Simulation summary

HSE06@PBE run on quartz (silica) (P3_221, No. 154) finished: calculated widest DOS gap near the Fermi level EF = 7.700 eV, calculated energy gap between occupied and unoccupied states = 7.700 eV [experiment: band gap 9.0 eV (quartz, approximate)]
HSEsol run on Ga2PAs (P3m1, No. 156) finished: calculated widest DOS gap near the Fermi level EF = 1.737 eV, calculated energy gap between occupied and unoccupied states = 1.737 eV [experiment: Ga2PAs (alloy, F-43m): band gap 2.0 eV (300 K)]